DFT results

1. zircon-type scandium phosphate in No. 141, (110) face, 9.3 Å film: GGA-PBEsol valence band maximum below the vacuum level 7.9 eV
2. Sb2Se3 (antimony selenide) in No. 62, two-dimensional crystal, 1 layer: PBEsol+D3(BJ) valence band maximum below the vacuum level 5.2 eV; vs experimental value: Sb2Se3 (orthorhombic, Pbnm setting, Pnma): ionisation energy 5.13 eV ((100) face, XPS valence band edge and secondary electron cut-off)
3. ZrO2 (zirconia) in No. 29, (100) face, 10.5 Å film: HSE06@PBE valence band maximum below the vacuum level 8.5 eV
4. 1T-HfS2 in P-3m1, sheet, 3 layers: PBE+rVV10L valence band maximum below the vacuum level 6.4 eV
5. ordered InP0.5As0.5 in No. 156, (11-20) face, 6.4 Å film: GGA-PBE valence band maximum below the vacuum level 5.3 eV
6. BiNa2SbO4 in No. 5, (100) face, 8.8 Å film: GGA-PBE valence band maximum below the vacuum level 5.6 eV
7. CdHfO3 (cadmium hafnate) in No. 12, (001) face, 21.2 Å film: LDA valence band maximum below the vacuum level 6.5 eV
8. Al2InAsSb2 in No. 156, (11-20) face, 6.6 Å film: WC valence band maximum below the vacuum level 5.0 eV
9. rock-salt zinc oxide in No. 225, (110) face, 6.0 Å film: GGA-PBE valence band maximum below the vacuum level 5.2 eV; vs experimental value: ZnO (P63mc): ionisation energy 7.3 eV (n-type, photoelectric emission)
10. Sb2S3 in R-3m, sheet, 3 layers: optB88-vdW valence band maximum below the vacuum level 5.8 eV
11. rock-salt calcium telluride in No. 225, (001) face, 15.7 Å film: PBEsol+D3(BJ) valence band maximum below the vacuum level 4.6 eV
12. ordered InSe0.75S0.25, In-site Cd (CdIn) (site 4 of 4) in a sheet, 6.25% Cd: HSE06@PBE valence band maximum below the vacuum level 6.3 eV
13. Bi2OS2, two-dimensional crystal: WC valence band maximum below the vacuum level 5.1 eV
14. ordered In0.5Ga0.5S in No. 31, (100) face, 5.7 Å film: GGA-PBEsol valence band maximum below the vacuum level 5.7 eV
15. NiPtTi2Ge2 in No. 160, (11-20) face, 8.1 Å film: BLYP valence band maximum below the vacuum level 3.5 eV
16. SnHfS4 in No. 74, (110) face, 10.4 Å film: GGA-PBE valence band maximum below the vacuum level 6.2 eV